First-principles data

Q: What does r²SCAN, against HSE06's band edges give for interstitial H in tricalcium diantimonide (Ca3Sb2) (Pnma)?
A: The acceptor level of interstitial hydrogen above the valence-band maximum is 0.34 eV and the depth of the defect's deepest level from the nearer band edge is 0.34 eV.

Q: What does optB88-vdW give for B2SeS (P3m1)?
A: The volume is 15.2 A^3/atom.

Q: What does PBE give for PtAu (Pm)?
A: The total magnetic moment per atom is 0.00 Bohr magnetons per atom.

Q: What does r²SCAN+rVV10 give for Mg2NaKCl6 (R3)?
A: The total magnetic moment per atom is 0.00 Bohr magnetons per atom.

Task: estimate the r²SCAN+rVV10 result for BiBaCs (P4/nmm).
Answer: density ρ 4.93 g/cm^3, energy relative to competing phases 46 meV/atom and crystal binding energy relative to isolated atoms 2.74 eV atom⁻¹

Task: estimate the r²SCAN result for In4NiK (P4/nbm).
Answer: total magnetic moment per atom 0.00 Bohr magnetons per atom

Task: estimate the r²SCAN+rVV10 result for PdHf2 (I4/mmm).
Answer: total magnetic moment per atom 0.00 Bohr magnetons per atom

Q: What does r²SCAN+rVV10 give for stannic selenide (SnSe2) (P-3c1)?
A: The volume is 27.9 A^3/atom.
As measured, SnSe2 (P-3m1) has a volume of 25.64 Å³/atom (diffraction).

Q: What does r²SCAN+rVV10 give for TlSbO2 (C2/c)?
A: The computed band gap Eg is 1.34 eV.

Task: estimate the PBEsol result for GaN: GaN with 1 C, 1 Mg and 1 H added, and 1 Ga and 2 N removed, structure 6a992a.
Answer: energy relative to the initial configuration -1.58 eV

Q: What does r²SCAN+rVV10 give for ScRbS2 (R-3m)?
A: The enthalpy of formation is -2.02 eV atom⁻¹.

Q: What does r²SCAN give for the (110) surface of LaLiSb (F-43m)?
A: The surface energy σ is 0.39 J/m^2.